Simulation summary

Formula; Symmetry; System; Method; Remark; Result; observed
Ti2SiGe; P-6m2; neutral Ti monovacancy (VTi), relative to the pure elements, supercell of 36 atoms; GGA-PBEsol; -; E_f 2.97 eV; -
In2PSb; R3m; neutral P antisite on the Sb site (PSb), relative to the pure elements, supercell of 28 atoms; SCAN; doubtful: it includes the strain energy of another functional's geometry; E_f -0.48 eV; -
AgCuI2(11-20) surface; P3m1; film 8.6 angstroms in thickness; GGA-PBE; -; valence band maximum below the vacuum level 5.01 eV; -
SrSnS2(0 1 0) surface; P21/c; film 5.8 angstroms in thickness; HSE06@PBE; -; calculated min. direct gap 2.406 eV; -
HfSnO4(1 0 0) surface; Cmmm; film 6.8 angstroms in thickness; r²SCAN; -; valence band maximum below the vacuum level 8.00 eV; -
V12CdHgGe2; Fm-3; -; GGA-PBEsol; -; "mass per unit volume 8.008 g/cc; average distance from each atom to its closest neighbor 2.388 angstrom; lattice parameter a 9.609 angstrom; average distance between Hg and its 12 nearest neighbours 2.728 angstrom; average distance between Cd and its 12 nearest neighbours 2.696 angstrom"; -
HfSiO4; I41/amd; (110) surface, 9.4 Å film; GGA-PBE; -; specific surface energy 1.18 J m⁻²; -
IrNiSi2; Pmm2; neutral Ir monovacancy (VIr), relative to the pure elements, supercell of 32 atoms; GGA-PBE; doubtful: it includes the strain energy of another functional's geometry; E_f 1.81 eV; -
InGa2As3; I-4m2; -; r²SCAN; -; average volume per atom 24.6 Å³ per atom; -
Zr2In3Al3; P-4m2; neutral Al antisite on the In site (AlIn) (next to 4 Al, 4 In and 4 Zr), relative to the pure elements, supercell of 32 atoms; DFT-LDA; doubtful: it includes the strain energy of another functional's geometry; E_f -0.09 eV; -
SnGeTe2; Cm; (010) surface, 6.4 Å film; GGA-PBEsol; -; valence band maximum below the vacuum level 4.52 eV; -
rock-salt PbTe(0 0 1) surface; Fm-3m; film 9.7 angstroms in thickness; HSE06@PBE; -; EA 3.53 eV; PbTe (Fm-3m): electron affinity = 4.6 eV (photoemission)
B4N3P(0 1 0) surface; Cm; film 5.4 angstroms in thickness; HSE06@PBE; -; EA 2.58 eV; -
CoNiSi2; Pmm2; -; DFT-LDA; -; "N(E) within ~0.2 eV of EF 0.483 states/eV per atom; average band velocity magnitude at EF 3.216 10⁵ m/s; maximum local spin moment 0.073 μ_B"; -
K4ZnCSe; R3m; -; GGA-PBEsol; doubtful; N(E) within ~0.2 eV of EF 0.091 states/eV per atom; -
Mg2Zn2SiGeO8; Imm2; -; SevenNet-0 (machine-learned potential); -; average volume per atom 10.2 Å³ per atom; -
BaSrTi2O6; Imm2; neutral O monovacancy (VO) (site 2 of 3), relative to the pure elements, supercell of 30 atoms; GGA-PBE; -; E_f 5.39 eV; -
HfZrTi4N6; Pm; -; GGA-PBEsol; -; "mass per unit volume 7.438 g/cc; average distance from each atom to its closest neighbor 2.134 angstrom; lattice parameter a 5.303 angstrom; unit-cell parameter b 3.063 angstrom; lattice parameter c 7.493 angstrom; lattice angle β of the conventional cell 90.10 deg"; -
Pt3Ni5Si8; Pm; -; GGA-PBE; -; N(E) within ~0.4 eV of EF 0.308 states/eV per atom; -
CaF2-type CoSi2(1 1 1) surface; -; film 9.2 angstroms in thickness; RPBE; -; N(E) within ~0.2 eV of EF 0.697 states/eV per atom; -
rutile TiO2; P42/mnm; -; GGA-PBEsol; doubtful: it includes the strain energy of another functional's geometry; E_f -3.11 eV per atom; formation enthalpy = -218 kcal/mol (rutile, 298 K)
Y2Se3; R-3m; two-dimensional structure, 1-layer slab; PBE+D3(BJ); -; "average distance from each atom to its closest neighbor 2.792 angstrom; vertical distance between the top and bottom atoms 6.479 angstrom; lattice parameter a 4.094 angstrom"; -
Sn2Ge4Te3Se3; Cm; -; GGA-PBEsol; -; "mass per unit volume 6.124 g/cc; average distance from each atom to its closest neighbor 2.726 angstrom; lattice parameter a 7.122 angstrom; unit-cell parameter b 12.56 angstrom; lattice parameter c 7.396 angstrom; lattice angle β of the conventional cell 109.8 deg"; -
InSc2AlN4; P-4m2; neutral Al monovacancy (VAl), supercell size: 32 atoms; WC; doubtful: the moment doesn't fit the electron count, so bands are partly filled on this k-mesh; "calculated max. energy gap near EF 1.199 eV; calculated energy separation between the highest filled and lowest empty states 0.000 eV"; -